HfMo5Ge2 (space group P-4m2) | r2SCAN+SOC | V/N 15.6 Å³/atom
monoclinic ClBr (space group P2₁/c, no. 14) | DFT-LDA | V/N 26.4 Å³/atom
cubic TaRuFe₄ (space group F-43m, no. 216) | MACE-MPA-0 (machine-learned potential) | V/N 12.9 Å³/atom
orthorhombic Sb2Se3 (space group Pnma), -1% uniaxial strain along [001] | MACE-MPA-0+D3(BJ) (machine-learned potential) | V/N 27.3 Å³/atom [observed: unstrained Sb2Se3 (Pnma): volume 27.09 Å³/atom (diffraction)]
tetragonal Nb₄N₅ (space group I4/m, no. 87), uniaxially strained by +1.5% along [100] | r2SCAN meta-GGA | V/N 11.4 Å³/atom [observed: unstrained Nb4N5 (I4/m): volume 11.28 Å³/atom (diffraction)]
tetragonal RuIrGe₂ (space group P4/mmm, no. 123) | DFT (PBEsol) | V/N 13.9 Å³/atom
trigonal TeS₂ (space group P-3m1, no. 164), under biaxial strain of +1.5% in the (0001) plane | r2SCAN+D3(BJ) | V/N 24.8 Å³/atom
tetragonal ordered InP₀.₂₅As₀.₇₅ (space group P-4m2, no. 115) | PET-OMAD-S (machine-learned potential) | V/N 27.5 Å³/atom
hexagonal W₃TiC₄ (space group P-6m2, no. 187) | DFT (PBEsol) | V/N 10.3 Å³/atom
rhombohedral ZnMoF₆ (space group R-3, no. 148) | BEEF-vdW | V/N 14.1 Å³/atom
Na4InI5 (space group Immm) | HSE06 hybrid DFT | V/N 36.4 Å³/atom
trigonal Al₃Rh₂ (space group P-3m1, no. 164) | r2SCAN meta-GGA | V/N 15.3 Å³/atom